DFT results

potassium pentafluoroaluminate (P4/mmm); r2SCANh; calculated band gap: 8.48 eV
Ga2TeSe (R3m), ε_biax = +3% in the (0001) plane, all other strains zero; HSE03; calculated band gap: 0.83 eV [lab value: GaTe0.5Se0.5 (alloy, monoclinic, C2/m): band gap 1.8 eV (nanostructure, photoluminescence)]
WNi4 (R-3m); AM05 (remark: doubtful); density of states within about 0.2 eV of the Fermi level: 1.620 states/eV per atom
Fe6Co4NiPt (C2/m); rVV10; net magnetic moment: 1.97 μB per atom
Mg4La2AlInO2 (I4/mmm); HSE06; calculated band gap: 0.00 eV
CoPd2Si6 (P-3m1); r²SCAN; volume: 14.6 Å³ per atom
W2IrAg (Pmmm); PBEsol; Poisson's ratio (Hill average): 0.291; longitudinal speed of sound in a polycrystal: 5.063 km/s; transverse speed of sound in a polycrystal: 2.750 km/s; elastic Debye temperature: 368.8 K
manganese telluride (Cmc21), ε_biax = +2.4% in the (100) plane, all other strains zero; optB88-vdW+U+SOC; largest spin moment on one atom: 4.518 μB; largest orbital moment on one atom, in size: 0.016 μB [lab value: unstrained MnTe (NiAs type, P63/mmc): ordered moment 5 μB (for Mn)]
AlIn3S2Se4 (Cm); PBEsol; static dielectric constant: 8.4
Sn3GeS2Se6 (P3m1), under uniaxial strain of +2.4% in the [1-100] direction; optPBE-vdW (remark: doubtful: the gap is so narrow that the bands may be crossed or inverted); calculated smallest direct gap: 0.399 eV
Sn3Si2Ge (Imm2), (001) in-plane biaxial strain of -1.5%; r²SCAN; energy relative to the unstrained cell: 4.315 meV/atom; mean in-plane stress, positive in tension: -1.706 GPa
CoNi3F4Br4 (Cm); r2SCAN+rVV10 (remark: not the ground state); volume: 18.1 Å³ per atom
AgZr2Au3 (P4/mmm); HSE06; calculated band gap: 0.00 eV
W2IrCo (I4/mmm); HSE12s; density of states within about 0.2 eV of the Fermi level: 0.371 states/eV per atom; mean Fermi velocity: 8.296 10⁵ m/s
Al2SSe2 (Imm2), using the Ga2SSe2 cell parameters; PET-OMAD-S (machine-learned potential) (remark: without LO-TO splitting); highest zone-center phonon frequency: 478 cm⁻¹
Sc2AlF9 (P-3m1); LDA; calculated band gap: 6.57 eV
silver orthophosphate (P-3m1); r2SCAN+D3(BJ); density: 6.414 g/cm³; mean distance to the nearest neighbour: 1.815 Å; lattice constant a: 6.821 Å; mean distance from the Ag site to its 2 nearest neighbours: 2.267 Å [lab value: Ag3PO4 (P-43n): density 6.37 g/cm³]
YMn2Si2 (Fmmm); PBEsol; density of states within about 0.4 eV of the Fermi level: 0.616 states/eV per atom; spin polarisation near the Fermi level: -5.95 %; largest spin moment on one atom: 1.748 μB [lab value: YMn2Si2 (phase not stated): ordered moment 1.8 μB (for Mn, 80 K, approximate, common to the compound series, neutron diffraction)]
TaNbMn (Ima2); r²SCAN; volume: 15.9 Å³ per atom
IrB4 (R-3m); HSE06; formation energy: 0.06 eV per atom
ScInZnSe3 (Cmcm); PBEsol; hole mass (harmonic mean over directions): 1.224 m_e; shear modulus (Hill average): 15.64 GPa; Young's modulus (Hill average): 40.63 GPa; longitudinal speed of sound in a polycrystal: 3.155 km/s; transverse speed of sound in a polycrystal: 1.691 km/s
GaAs (P42/mnm), +1.2% biaxial strain in the (001) plane; HSE06; calculated band gap: 1.23 eV [lab value: unstrained GaAs (zincblende, F-43m): band gap 1.43 eV]
Cu2ZnSiS2Te2 (C2); vdW-DF-C09; calculated band gap: 0.79 eV
PtSiGe (Pmn21); TPSS; calculated band gap: 0.00 eV
TiMo2Ru3 (P4/mmm), on the lattice of TiTa2Ru3; r²SCAN; mean distance to the nearest neighbour: 2.690 Å; mean distance from the Mo site to its 14 nearest neighbours: 2.914 Å
distrontium germanide (Fm-3m); r²SCAN; mean electron effective mass: 0.59 electron masses
Co4Si (I4/m); MACE-MPA-0 (machine-learned potential); shear modulus (Hill average): 83.82 GPa; Young's modulus (Hill average): 222.4 GPa; elastic constant C11: 294.3 GPa; elastic constant C12: 158.9 GPa; elastic constant C13: 179.4 GPa; elastic constant C33: 299.5 GPa
TaTiPd4Zn2 (Cmmm); r²SCAN; density of states within about 0.4 eV of the Fermi level: 0.549 states/eV per atom; spin polarisation near the Fermi level: 32.92 %; highest zone-centre vibration of the computed cell: 243.6 cm⁻¹; largest spin moment on one atom: 0.516 μB; energy of mixing from TiPd2Zn and TaPd2Zn in the I4/mmm structure: -6.856 meV/atom
BiSbOS2 (P4/nmm), (001) in-plane biaxial strain of -3%; r2SCAN+D3(BJ); strain normal to the (001) plane: 2.299 %
Cs2BaCl2Br2 (I4/mmm), using the Cs2PbCl2Br2 cell parameters; M08-HX; calculated smallest direct gap: 6.867 eV
Hg4BeSe2Te3 (Imm2); r²SCAN; volume: 30.2 Å³ per atom
Cs2TaOF5 (I4mm); PBEsol; volume: 21.5 Å³ per atom